r²SCAN predicts that ScPbIO6 (space group P312) has an atomic volume of 15 A^3/atom.
r²SCAN predicts that MgPtSn (space group F-43m) has an atomic volume of 21 A^3/atom.
GGA-PBEsol gives KSbF6 (space group R-3) an atomic volume of 16 A^3/atom.
mBEEF predicts that KLiHgAs (space group R3m) has an atomic volume of 27 A^3/atom.
r²SCAN gives spinel ZnGa2O4 (uniaxially strained by -0.8% along [001]) an atomic volume of 10 A^3/atom.
GAM predicts that PbHg4S5 (space group I4/mmm) (at p = 0.5 GPa) has an atomic volume of 24 A^3/atom.
GGA-PBEsol gives AuBi3O6 (space group P2/m) an atomic volume of 15 A^3/atom.
r²SCAN gives Cu3CS4 (space group I-42m) an atomic volume of 15 A^3/atom.
r²SCAN+D3(BJ) predicts that C13H6F3I2N (space group P2_12_12_1) (at p = 6 GPa) (remark: doubtful: the cell isn't fully relaxed) has an atomic volume of 11 A^3/atom. Measurements on C13H6F3I2N (P212121) at ambient pressure find a volume of 13.91 Å³/atom (120 K, diffraction).
r²SCAN predicts that Nb (space group Pm-3n) has an atomic volume of 19 A^3/atom. In the lab, Nb (Im-3m) shows a volume of 18.07 Å³/atom (diffraction).
r²SCAN+D4 predicts that In4Ga2Te3Se3 (space group P3m1) (at p = 4 GPa) has an atomic volume of 28 A^3/atom.
GGA-PBEsol predicts that Ga4BAs4Sb (space group R3m) has an atomic volume of 22 A^3/atom.
B1WC gives Ba6SnO8 (space group Fm-3m) an atomic volume of 20 A^3/atom.
GGA-PBEsol predicts that Zr3Pd2Ni2Bi2As2 (space group Pm) has an atomic volume of 19 A^3/atom.
GGA-PBEsol predicts that K2TcF6 (space group P-3m1) has an atomic volume of 15 A^3/atom. Experiment gives it a volume of 14.91 Å³/atom (213 K, diffraction).
HSE12s gives TiRhPtCu (space group Pmmm) (at 6 GPa) an atomic volume of 13 A^3/atom.
LDA+U predicts that KPuCO5 (space group P6_3/mmc) has an atomic volume of 13 A^3/atom. Measurements on it find a volume of 13.78 Å³/atom (diffraction).
PET-OMat-S (machine-learned potential) gives Sn2PbBi2 (space group I4/mmm) an atomic volume of 33 A^3/atom.
r²SCAN predicts that WO3 (space group P-42_1m) has an atomic volume of 14 A^3/atom. In experiments on WO3 (P21/c), the volume is 13.24 Å³/atom (diffraction).
GGA-PBEsol gives Mn2Ag2AsS6 (space group C2/m) (AFM, alternating (001) planes) an atomic volume of 19 A^3/atom.
PET-OMat-S (machine-learned potential) predicts that Yb2O2S (space group P-3m1) (at 3 GPa) has an atomic volume of 15 A^3/atom.
r²SCAN+rVV10 predicts that Sn2GeSe6 (space group R-3) has an atomic volume of 25 A^3/atom.
PET-OMat-S (machine-learned potential) gives SrMnInP (space group P4/nmm) an atomic volume of 23 A^3/atom.
GGA-PBEsol predicts that SmTi2AlN (space group P4/mmm) (at p = 4.5 GPa) has an atomic volume of 16 A^3/atom.